Computed values

Crystal & Space group & Case & experimental value & Method & Volume [Å³ per atom] \\
\hline
HfTiMn$_2$Cu$_8$Ga$_4$ & I4/mmm & - & - & GGA-PBEsol & 13.2 \\
SeO$_2$ & P4$_2$/mbc & - & volume 14.58 Å³/atom (139 K, diffraction) & rev-vdW-DF2 & 14.7 \\
Hg2Zn3Se2STe2 & P1 & P1 order with 54% unlike pairs & - & Stillinger-Weber (force field) & 26.4 \\
AlMo & I41/amd & - & - & r²SCAN & 14.9 \\
Cd$_2$SnGeP$_3$As & Pm & - & - & MACE-MPA-0 (machine-learned potential) & 25.9 \\
Hf$_2$TiRu & P4/mmm & - & - & r²SCAN & 18.3 \\
RbBrF$_6$ & R$\bar{3}$m & - & - & SevenNet-l3i5 (machine-learned potential) & 17.8 \\
Pb$_2$MgZnSe$_4$ & Pmmm & - & - & GGA-PBEsol & 24.4 \\